Computed values

[DFT (r2SCAN)] Mg3BN3 (magnesium boron nitride) in P6_3/mmc, -1.5% biaxial strain in the (0001) plane (remark: without LO-TO splitting): ω_max(Γ) = 1862 cm-1
[DFT (r2SCAN)] LaAgCuIn3 in P-6m2: near-Fermi-level density of states (DOS, window half-width ≈ 0.2 eV) = 0.322 states/eV per atom, Drude plasma energy ħω_p averaged over directions = 4.525 eV, free-carrier plasma energy in the ab plane = 4.579 eV, Drude plasma frequency for light polarized along c = 4.415 eV, direction-averaged ρλ = 18.15 10⁻¹⁶ Ω m², product of resistivity and electron mean free path in the ab plane = 17.34 10⁻¹⁶ Ω m²
[DFT (r2SCAN)] HfSe in P-6m2, on the lattice of TiSe: lowest zone-center optical phonon frequency (negative if imaginary) = 264.2 cm-1
[r2SCAN+rVV10] WOCl4 (tungsten oxytetrachloride) in I4, +1% biaxial strain in the (001) plane (remark: without LO-TO splitting): ω_max(Γ) = 817 cm-1
[SevenNet-l3i5 (machine-learned potential)] ZnAg2SiO4 in I-4: bulk modulus B_0 = 100 GPa
[rVV10] ScSbS2F2 in Pmn2_1: conduction-band effective mass = 1.22 m₀
[DFT (r2SCAN)] AgYSeS in P3m1, -0.5% biaxial strain in the (0001) plane: theoretical band gap = 2.09 eV
[MACE-MPA-0 (machine-learned potential)] Ca2SiO4 (dicalcium silicate) in Fddd: bulk modulus B_0 = 96 GPa; vs experiment: Ca2SiO4 (P21/c): bulk modulus = 103 GPa (powder)
[PET-MAD-S 1.6 (machine-learned potential)] wurtzite GaN in P63mc (remark: without LO-TO splitting): ω_max(Γ) = 683 cm-1; vs experiment: highest zone-centre phonon = 692 cm⁻¹ (300 K, inelastic x-ray scattering)
[DFT-PBEsol] AgSbSn in I4mm (remark: without LO-TO splitting): ω_max(Γ) = 109 cm-1
[DFT (r2SCAN)] Sc2ZnSnO6 in R3, +2% uniaxial strain along [0001], other dimensions held: static ε_r = 18.6
[DFT (r2SCAN)] SnGe13 in I-4m2: volume per atom = 23.7 A^3/atom